First-principles data

Formula & Space group & System & Method & Remark & Result & expt. \\
\hline
ordered In0.75Ga0.25Te & - & nanosheet, uniaxial Δa/a0 = +0.75%, with a the shortest lattice vector & r2SCAN & - & directionally averaged hole effective mass (harmonic mean) 3.329 m₀; total energy per atom referenced to zero strain 0.307 meV atom⁻¹; uniaxial stress (tension positive) 0.351 N/m & - \\
FeGaNi2 & No. 123 & under 5 GPa pressure & rVV10 & - & orbital moment m_orb of the most strongly magnetic element 0.084 μB & - \\
Hf2NbSb & P4/mmm & - & MS-B86bl & - & average DOS within approximately ±0.2 eV of the Fermi level 0.623 states/eV per atom; mean Fermi velocity ⟨vF⟩ 4.292 10⁵ m/s & - \\
CdCl6InRb & No. 149 & - & optPBE-vdW & - & lowest zone-centre optic mode frequency (negative when imaginary) 37.11 cm-1 & - \\
Ba2LuO6W & No. 139 & - & PBEsol & - & mean atomic volume 14.2 Å3/atom & - \\
AgCl6NiRh & No. 162 & - & rev-vdW-DF2 & - & maximum spin magnetic moment on a single atom 1.405 μB & - \\
Ca3Hf2S7 & No. 139 & - & HSE06 & - & computed min. direct gap 1.666 eV & - \\
AlO4W & No. 12 & +3% biaxial strain parallel to (100) & HSE06 & - & lattice parameter along the a axis 8.846 angstrom; b 5.886 angstrom; c 4.693 angstrom; ρ_calc 7.476 g/cm³; mean distance to the closest neighbouring atom 1.910 angstrom; min. W–1NN distance 1.909 angstrom & AlO4W (C2/m): a = 9.069, b = 5.705, c = 4.541 Å (X-ray diffraction, on the paper's own axes); unstrained AlO4W (C2/m): density = 7.69 g/cm³ (single crystal) \\
Fe2Pt & No. 12 & - & r2SCAN & doubtful: the cells may differ in a second way, such as a distortion that only some of them made, so their differences needn't come from the stated change & 589 nm reflectivity 59.22 %; optical constant n at 589 nm 2.877; extinction coefficient k at 589 nm 3.631; optical constant n at 193 nm 1.287; extinction coefficient k at 193 nm 1.922 & - \\
FeIrSi2Y & No. 119 & +2% biaxial strain parallel to (001) & HISS+SOC & - & computed band gap Eg 0.00 eV & - \\
ordered Y4FeIn0.5Ga2.5 & No. 139 & lattice fixed to that of Sc8Fe2InGa5 & r2SCAN & - & mean distance to the closest neighbouring atom 2.841 angstrom; average distance from the Y site to its first coordination shell 3.032 angstrom & - \\
HfO10V2W & No. 75 & under 7.5 GPa pressure & HSE06 & - & computed band gap Eg 2.46 eV & - \\